Task: estimate the DFT-PBEsol result for the (010) surface plane of La₃Mn₂N₅ [Immm] (thickness t = 5.6 Å) (remark: not the ground state).
Answer: electronic density of states near the Fermi level (within about 0.2 eV) 0.392 states/eV per atom, spin polarization near EF -4.59 % and maximum site-projected spin moment 2.508 μB

Q: What does DFT-PBEsol give for LaTiNbO₆ [C2]?
A: The computed maximum bandgap in the neighbourhood of the Fermi energy is 3.325 eV and the computed HOMO-LUMO energy gap ΔEHL is 3.325 eV.

Q: What does DFT-PBEsol give for Y₈TeSeS₆ [Immm]?
A: The V/N is 21.7 A^3/atom.

Task: estimate the DFT-r2SCAN result for a neutral C vacancy (next to 1 Cr and 5 Nb) in Nb2WCrC2 [P4mm] (24-atom cell, from the pure elements).
Answer: E_f 1.24 eV

Task: estimate the DFT-r2SCAN result for a Pt substitutional on Fe (Pt_Fe) in FeMnAl₂ [P4/mmm] (sublattice concentration 1/8) (remark: doubtful: the cells may be in different spin or electronic states, so their differences needn't come from the stated change).
Answer: ΔE_sub -2.24 eV

Task: estimate the DFT-HSE06 result for the (101) surface plane of Mg₅Y [P4/mmm] (thickness t = 6.7 Å).
Answer: computed VBM–CBM gap 0.00 eV

Task: estimate the HISS result for a 2D form of 14H-PbI₂ [P3m1] (4 ML).
Answer: computed VBM–CBM gap 3.22 eV
In the lab, PbI2 (R-3m) shows a band gap of 2.8 eV (film, 2 layers, scanning tunnelling spectroscopy).

Task: estimate the HISS result for the (010) surface plane of CoPt₂Ni₃ [Cm] (thickness t = 6.6 Å) (remark: doubtful).
Answer: spin polarization near EF 1.16 %